Computed values

Cs5H3F2 (space group C2/m), -1.2% biaxial strain in the (001) plane | HSE06 | theoretical smallest valence-to-conduction band gap at the same k-point 3.894 eV
Ba$_5$SSe$_4$ (space group Immm) | AM05 | theoretical smallest valence-to-conduction band gap at the same k-point 2.097 eV
beryllium zinc selenide (BeZnSe$_2$) (space group R$\bar{3}$m) | HISS (remark: doubtful) | theoretical smallest valence-to-conduction band gap at the same k-point 0.889 eV
AlAs$_3$In$_3$P (space group R3m), -1.5% uniaxial strain parallel to [1$\bar{1}$00] | MVS | theoretical smallest valence-to-conduction band gap at the same k-point 1.709 eV
InHCl2 (space group R-3m) | HSE06 | theoretical smallest valence-to-conduction band gap at the same k-point 4.298 eV
magnesium telluride (MgTe) (space group F$\bar{4}$3m), (001) biaxial strain, ε = +2.4% | HSE06 | theoretical smallest valence-to-conduction band gap at the same k-point 3.079 eV; vs lab value: unstrained MgTe (F-43m): band gap = 3.6 eV
Pb$_4$SeTe$_3$ (space group P4/mmm), (110) biaxial strain, ε = -3% | HSE06 | theoretical smallest valence-to-conduction band gap at the same k-point 0.548 eV | energy difference ΔE with respect to the unstrained lattice 25.84 meV/atom | average in-plane stress (tensile positive) -4.507 GPa
francium barium strontium fluoride (Fr$_2$BaSrF$_6$) (space group Fm$\bar{3}$m), (111) biaxial strain, ε = -2% | HISS | theoretical smallest valence-to-conduction band gap at the same k-point 8.350 eV | energy difference ΔE with respect to the unstrained lattice 0.992 meV/atom | average in-plane stress (tensile positive) -0.509 GPa
cesium zinc arsenide (CsZnAs) (space group P4/nmm) | HSE06 | theoretical smallest valence-to-conduction band gap at the same k-point 0.499 eV
GeSi3 (space group R3m), +1.6% biaxial strain in the (0001) plane | vdW-DF3-opt1 | theoretical smallest valence-to-conduction band gap at the same k-point 0.683 eV
strontium cadmium iodide (Sr$_2$CdI$_6$) (space group P$\bar{3}$1m), P = 1.5 GPa | SCAN+rVV10 | theoretical smallest valence-to-conduction band gap at the same k-point 2.592 eV
potassium thallium sulfide (KTlS) (space group P3m1) | mBJ | theoretical smallest valence-to-conduction band gap at the same k-point 2.667 eV
Ba2Te2SeS (space group P1, No. 1), (001)-plane biaxial strain: +2.4%, cell clamped out of plane | evGW0@r2SCAN | theoretical smallest valence-to-conduction band gap at the same k-point 2.389 eV
CdPbSSe (space group P6$_3$mc) | HSE06 | theoretical smallest valence-to-conduction band gap at the same k-point 2.009 eV
AsBa$_2$CaNa$_3$P$_2$ (space group Amm2) | MGGAC | theoretical smallest valence-to-conduction band gap at the same k-point 1.867 eV
cesium rubidium selenide (CsRbSe$_2$) (space group Pmc2$_1$) | HSE06 | theoretical smallest valence-to-conduction band gap at the same k-point 2.293 eV
AlAs$_3$In$_3$Sb (space group Pmm2) | r2SCAN0 | theoretical smallest valence-to-conduction band gap at the same k-point 1.673 eV
rubidium actinium selenide (RbAcSe$_2$) (space group P6$_3$/mmc), at the lattice parameters of RbAcTe$_2$ | HSE06 | theoretical smallest valence-to-conduction band gap at the same k-point 3.029 eV
BrClH$_2$K$_4$ (space group P2/m), P = 6 GPa | HSE06 | theoretical smallest valence-to-conduction band gap at the same k-point 5.435 eV
potassium aluminum indium telluride (K$_2$AlInTe$_4$) (space group I$\bar{4}$2m) | DD-r2SCANH | theoretical smallest valence-to-conduction band gap at the same k-point 2.672 eV
SeO2 (space group P212121) | DD-RSH-CAM | theoretical smallest valence-to-conduction band gap at the same k-point 5.882 eV
1T-hafnium disulfide (space group P$\bar{3}$m1), +2.4% uniaxial strain parallel to [1$\bar{1}$00] | M05 | theoretical smallest valence-to-conduction band gap at the same k-point 3.626 eV
ilmenite-type ZnSiO3 (space group R-3) | HISS | theoretical smallest valence-to-conduction band gap at the same k-point 7.401 eV
Al$_3$InP$_3$Sb (space group Pmm2) | DD-PBE0 | theoretical smallest valence-to-conduction band gap at the same k-point 1.592 eV